Simulation summary

ordered In<sub>0.25</sub>Al<sub>0.75</sub>N (P3m1, #156), -3.6% uniaxial deformation along [0001], cell otherwise fixed; PET-OMat-S (machine-learned potential) (remark: without LO-TO splitting); maximum zone-center phonon frequency (no LO-TO splitting) 833 1/cm
Al<sub>4</sub>TeSe<sub>2</sub>S (P3m1, #156); HSE06@PBE; calculated lowest direct band-gap energy E<sub>dir</sub> 2.057 eV
TaSnPtS<sub>6</sub> (P3m1, #156), uniaxial strain ε = -3% along [1-100]; rev-vdW-DF2; V/N 20.2 Å³ per atom
HfScW<sub>2</sub>Mo<sub>2</sub> (Imm2, #44); PET-MAD-S 1.6 (machine-learned potential); K<sub>0</sub> 164 GPa
Cu2ZnTiS4 (I-42m); PBE0; calculated lowest direct band-gap energy E<sub>dir</sub> 2.618 eV
WMoSeTe<sub>3</sub> (P3m1, #156), at p = 2 GPa; rev-vdW-DF2; lattice parameter along the a axis 3.448 Å; unit cell dimension c 13.45 Å; crystallographic density D<sub>x</sub> 8.891 g/cm^3; mean nearest-neighbor separation 2.665 Å; smallest first-neighbour distance of selenium 2.558 Å; longest center-to-vertex distance in the Se coordination polyhedron 2.558 Å
Fe<sub>13</sub>Ge<sub>3</sub> (Pm-3m, #221); GGA-PBE (remark: doubtful: it includes the strain energy of another functional's geometry); E<sub>f</sub> -0.01 eV per atom
CaAl2Si2-type BaCd<sub>2</sub>As<sub>2</sub>; HSE06@PBE; calculated lowest direct band-gap energy E<sub>dir</sub> 0.927 eV; vs measured: band gap = 0.4 eV (CaAl2Si2-type trigonal, ceramic, four-probe electrical resistivity versus temperature)
ZnSnO<sub>3</sub> (R32, #155); GGA-PBEsol; lattice parameter along the a axis 5.278 Å; unit cell dimension c 14.22 Å; crystallographic density D<sub>x</sub> 6.740 g/cm^3; mean nearest-neighbor separation 2.033 Å
Sr2MnB6O12 (R-3); r²SCAN; highest spin magnetic moment among all atomic sites 4.590 μ_B
Na<sub>2</sub>TaVO<sub>6</sub> (Fm-3m, #225), at p = 12 GPa; PET-MAD-S 1.6+D3(BJ) (machine-learned potential) (remark: without LO-TO splitting); maximum zone-center phonon frequency (no LO-TO splitting) 1034 1/cm
AuCl, sheet; PBE0@PBE; calculated bandgap energy 4.04 eV
KSnI<sub>2</sub>Br (Amm2, #38), at p = 3 GPa; GGA-PBEsol; calculated bandgap energy 0.00 eV
Sc<sub>2</sub>O<sub>2</sub>Te (I4/mmm, #139); HSE; calculated bandgap energy 0.59 eV
Pb<sub>2</sub>Si<sub>6</sub>C<sub>7</sub>Ge (P3m1, #156); MACE-MPA-0 (machine-learned potential); K<sub>0</sub> 114 GPa
β-Ge3N4 (P63/m), +3% biaxial strain in the (0001) plane; r²SCAN; frequency of the lowest Γ-point optical mode (negative values denote imaginary frequencies) 113.4 1/cm; mean high-frequency relative permittivity 5.001